DFT results

Calculations on tetragonal TiCo2Al [P4/mmm, no. 123] (uniaxial strain ∥ [001]: -4.5%, transverse dimensions constant) with DFT (r2SCAN) yield a net magnetic moment of 0.26 μB/atom. As measured, unstrained TiCo2Al (Fm-3m) has a saturation moment per atom of 0.185 μB.
With DFT (LDA), we obtain for cubic BaTiO3 [Pm-3m] a mean electron effective mass of 0.55 m_e. In the lab, BaTiO3 (P4mm) shows an electron mass of 6.5 m_e (n-type).
With PET-OMat-S (machine-learned potential), we obtain for NiCu3Al3 [Cm] (-2.25% uniaxial strain along [010]) a volume of 12.7 Å³/atom.
Calculations on hexagonal ordered Ba0.5Sr0.5Pt5 [P6/mmm, no. 191] (-1% (0001) biaxial strain) with PET-MAD-S 1.6 (machine-learned potential) yield an energy relative to the unstrained cell of 2.821 meV/atom and a mean in-plane stress, positive in tension of -2.429 GPa.